When copper germanide (#221) is calculated with DFT-r2SCAN, the calculated band gap is 0.00 eV.
When FeSi-type ruthenium monosilicide is calculated with GW (G0W0@PBE) (remark: doubtful: the step to a band edge, which was taken from another method's bands, may not hold here), the calculated band gap is 0.33 eV. Measurements on it find a band gap of 0.26 eV (electrical transport).
When α-gallium(III) nitride is calculated with GLLB-SC, the calculated band gap is 3.23 eV. Experiment gives it a band gap of 3.39 eV (2H, 300 K).
When defect chalcopyrite zinc indium telluride (+1% equibiaxial strain in (001)) is calculated with HSE06@PBE, the calculated band gap is 1.65 eV. Experiment gives unstrained ZnIn2Te4 (I-4) a band gap of 1.4 eV (indirect, photoconductivity).
When strontium dialuminate (#15) is calculated with DFT-PBE, the calculated band gap is 3.95 eV. Experimentally, SrAl4O7 (C2/c) has an optical gap of 5.11 eV (powder, doped with 15% Dy3+, combustion synthesis, UV absorption).
We ran DFT-HSE06 on Cu2CdSnTe4 (I-42m) and found that its calculated band gap is 0.65 eV.
When In6Ga6TeS2Se9 (#157) ((0001) plane strained biaxially by +3.6%, remaining dimensions unchanged) is calculated with HSE06@PBE, the calculated band gap is 0.34 eV.
When Mn2HfSnO6 (#146) is calculated with DFT-PBE, the calculated band gap is 1.11 eV.
We ran PBE+D3(BJ) on InAl5N3As3 (#156) and found that its calculated band gap is 0.00 eV.
We ran HSEsol on an isolated sheet of indium monotelluride (at the lattice parameters of InSe) and found that its calculated band gap is 1.72 eV.
When SnSi7C8 (Pm) (+1.5% biaxial strain in the (001) plane) is calculated with HSE06@PBE, the calculated band gap is 2.57 eV.
We ran HSE06@PBE on SiGe2N4 (P21/m) and found that its calculated band gap is 4.11 eV.